DFT results

Co (space group Fm-3m) was studied in PBEsol, where its volume equals 10.4 Å³ per atom. Experiment gives it a volume of 11.13 Å³/atom (291 K, diffraction).